CdPt5P (space group P4/mmm)
functional: DFT-PBEsol
D(E) averaged from about 0.2 eV below to about 0.2 eV above E_F: 0.439 states/eV per atom

MgZn3Te4 (space group P-42m), on the lattice of MnZn3Te4
functional: DFT (r2SCAN)
maximum zone-centre vibrational frequency of the computational cell: 285.4 1/cm

GeS2 (space group P63/mmc)
functional: r²SCAN+D3(BJ)
remark: doubtful
c-axis length: 11.28 angstrom

Al3PtLa (space group I4mm), cell parameters taken from SrPtAl3
functional: DFT (r2SCAN)
calculated band gap E_g: 0.00 eV

ZnHg2MgTe4 (space group P-4m2)
functional: HISS+SOC
calculated lowest direct bandgap: 1.208 eV
hole conductivity effective mass (directional harmonic mean): 0.176 m_e

CuLuS2 (space group P-421m)
functional: DFT (r2SCAN)
volume: 19.4 Å3/atom
measured: CuLuS2 (Pnma): volume 20.06 Å³/atom (diffraction)

A15 IrV3
functional: HISS
lowest q = 0 optical phonon frequency ν_opt (minus sign if imaginary): 153.3 1/cm

Ga2Al2N3As (space group Cm)
functional: DFT (r2SCAN)
remark: without LO-TO splitting
highest phonon wavenumber at q = 0 (without LO–TO splitting): 664 1/cm

RbScTe2 (space group P-3m1)
functional: TASK
calculated lowest direct bandgap: 2.072 eV

AuRhTe2 (space group R-3m)
functional: DFT (r2SCAN)
E_form: -0.27 eV atom⁻¹

KAuTe2 (space group P4/mbm), on the lattice of KAuSe2
functional: SCAN
calculated lowest direct bandgap: 1.064 eV

GaPdRuZr (space group F-43m)
functional: hybrid DFT (HSE06)
remark: without LO-TO splitting
highest phonon wavenumber at q = 0 (without LO–TO splitting): 204 1/cm

MgTiAuAg (space group F-43m)
functional: DFT (r2SCAN)
E_form: -0.29 eV atom⁻¹

Cu4LiI5 (space group R-3m)
functional: GFN1-xTB (tight binding)
bulk modulus B: 61 GPa

Zn2Ga3AlO8 (space group R-3m)
functional: WC
electron effective mass: 0.26 m_e

Sr5CaAs4 (space group P-3m1)
functional: MVS
calculated lowest direct bandgap: 1.764 eV

AgAu3 (space group Pmm2)
functional: hybrid DFT (HSE06)
lowest q = 0 optical phonon frequency ν_opt (minus sign if imaginary): 46.34 1/cm

Au2RbCsBr2F4 (space group Cm), cell parameters taken from CsRbAu2Cl2F4
functional: DFT (r2SCAN)
remark: without LO-TO splitting
highest phonon wavenumber at q = 0 (without LO–TO splitting): 581 1/cm

ZnTe (space group F-43m)
functional: WC
volume: 28.1 Å3/atom
measured: volume 28.22 Å³/atom (diffraction)

BaSrGa4O8 (space group P-31m)
functional: MACE-MPA-0 (machine-learned potential)
bulk modulus B: 87 GPa

ZrIrCu (space group Cmcm)
functional: DFT (r2SCAN)
remark: without LO-TO splitting
highest phonon wavenumber at q = 0 (without LO–TO splitting): 228 1/cm

AlSCl (space group P3m1), ε_[1-100] = +1.5%, uniaxial
functional: DFT (LDA)
calculated lowest direct bandgap: 3.683 eV

PdSi2 (space group Fm-3m)
functional: DFT (LDA)
E_form: -0.28 eV atom⁻¹

galena (PbS) (space group Fm-3m)
functional: HISS
remark: without LO-TO splitting
highest phonon wavenumber at q = 0 (without LO–TO splitting): 23 1/cm
measured: highest zone-centre phonon 65 cm⁻¹ (at 300 K)